Calculated properties

## Cd6SSe3Te2 (#156)
PBEsol results
Debye temperature derived from elastic moduli: 226.1 K

## SbCrO3 (#99)
rev-vdW-DF2 results
density: 6.309 g/cc
mean NN distance: 1.998 Å
a-axis length: 3.849 Å
c-axis lattice parameter: 3.940 Å
avg. NN distance at the Cr site (5 neighbors): 1.933 Å

## Cd2SnSe2Te (#44)
PET-MAD-S 1.6 (machine-learned potential) results
lowest Γ-point phonon frequency excluding acoustic modes (imaginary reported as negative): -49.10 cm⁻¹

## MoO3, sheet, +1.5% biaxial strain in its plane
GLLB-SC results
harmonic mean of the directional hole effective masses: 1.421 m0

## AuCuGa2O4 (#187), pressure: 6 GPa
PET-OMat-S (machine-learned potential) results
V/N: 11.5 Å³/atom

## lithium tetrachlorogallate (#12)
PBE+D3(BJ) results
avg. NN distance at the Li site (6 neighbors): 2.506 Å

## InSc3O6 (#8)
LDA results
calculated energy band gap: 3.30 eV

## CrTiRu2O8 (P2/m)
PBE results
remark: doubtful
formation energy from the elements: -1.63 eV atom⁻¹

## Bi2FeAlO6 (#225)
PBEsol results
density: 9.337 g/cc
mean NN distance: 2.034 Å
a-axis length: 7.516 Å
avg. NN distance at the Fe site (6 neighbors): 1.880 Å

## TlAlPAs (#25)
LDA results
bulk modulus K: 68 GPa

## Ba3SrMo4O16 (#1), (010)-plane biaxial strain: -0.75%
r2SCAN results
strain-induced change in total energy: 0.614 meV atom⁻¹
⟨σ∥⟩ (tension positive): -0.826 GPa

## Fe2CoPd (P4mm)
PBE results
density of electronic states g(E) within roughly 0.4 eV on either side of the Fermi level: 0.765 states/eV per atom
spin polarisation near the Fermi level: -57.91 %
highest spin moment of any atom: 2.957 μ_B

## CsCl-type CsAu (Pm-3m), at 2 GPa
PBEsol results
harmonic mean of the directional hole effective masses: 0.089 m0

## zirconium titanate (#115)
PBEsol results
remark: without LO-TO splitting
highest phonon wavenumber at q = 0 (without LO–TO splitting): 675 cm⁻¹
measured: ZrTiO4 (alloy, Pbcn): highest zone-centre phonon = 799 cm⁻¹ (Raman spectroscopy)

## ZnSnO2 (#99)
LDA results
V/N: 16.1 Å³/atom

## Ta2AsP (P-6m2), +3% uniaxial strain along [11-20]
PBE results
density of electronic states g(E) within roughly 0.2 eV on either side of the Fermi level: 0.155 states/eV per atom
strain-induced change in total energy: 8.769 meV atom⁻¹
axial stress under uniaxial loading (tensile positive): 5.529 GPa